Computed values

Sr2MgB2S6 (space group C2/m) | GGA-PBE (remark: doubtful: it includes the strain energy of another functional's geometry) | formation energy from the elements -1.30 eV/atom
ordered Hf0.5Ti0.5O2 (space group C2/m) | GGA-PBEsol (remark: doubtful: it includes the strain energy of another functional's geometry) | formation energy from the elements -3.37 eV/atom [lab value: HfTiO4 (orthorhombic alpha-PbO2 type, disordered, Pbcn): formation enthalpy -2034 kJ/mol, or -3.513 eV/atom (powder, 298 K, oxide-melt solution calorimetry with tabulated oxide enthalpies)]
AlB2-type zirconium diboride | LDA (remark: doubtful: it includes the strain energy of another functional's geometry) | formation energy from the elements -1.08 eV/atom [lab value: formation enthalpy -73.8 kcal/mol (298 K)]
Si6CSn3Ge2 (space group Cm) | GGA-PBEsol (remark: doubtful: it includes the strain energy of another functional's geometry) | formation energy from the elements 0.28 eV/atom
KNa2TaNb2O9 (space group Pm) | revTPSS (remark: doubtful: it includes the strain energy of another functional's geometry) | formation energy from the elements -2.42 eV/atom
Co3NiH4 (space group Pm-3m) | vdW-DF-cx (remark: doubtful: it includes the strain energy of another functional's geometry) | formation energy from the elements -0.04 eV/atom
Nb3WO8 (space group C2/m) | GGA-PBEsol | formation energy from the elements -2.42 eV/atom
Al3GaN2P2 (space group P3m1) | GGA-PBEsol | formation energy from the elements -0.54 eV/atom
Zr2Sn2SeS7, two-dimensional crystal | PET-MAD-S 1.6 (machine-learned potential) | formation energy from the elements -1.11 eV/atom
Cd2HgS2Te (space group P3m1) | GGA-PBEsol | formation energy from the elements -0.42 eV/atom
ScNbSi (space group Fmmm) | AM05 (remark: doubtful: it includes the strain energy of another functional's geometry) | formation energy from the elements -0.68 eV/atom
Na4Au2SbAs (space group Amm2) | revPBE+D3(BJ) | formation energy from the elements -0.44 eV/atom
Ga6N5As (space group P3m1) | LDA (remark: doubtful: it includes the strain energy of another functional's geometry) | formation energy from the elements -0.54 eV/atom
C2As2Te (space group P-3m1), two-dimensional crystal, layer number N = 1 | PET-OMAD-S (machine-learned potential) (remark: doubtful: it includes the strain energy of another functional's geometry) | formation energy from the elements 0.89 eV/atom
Sc4Zr2TiO12 (space group R-3) | LDA (remark: doubtful: it includes the strain energy of another functional's geometry) | formation energy from the elements -3.70 eV/atom
ordered Zr0.5Ti0.5Si (space group P21/m) | revPBE (remark: doubtful: it includes the strain energy of another functional's geometry) | formation energy from the elements -0.78 eV/atom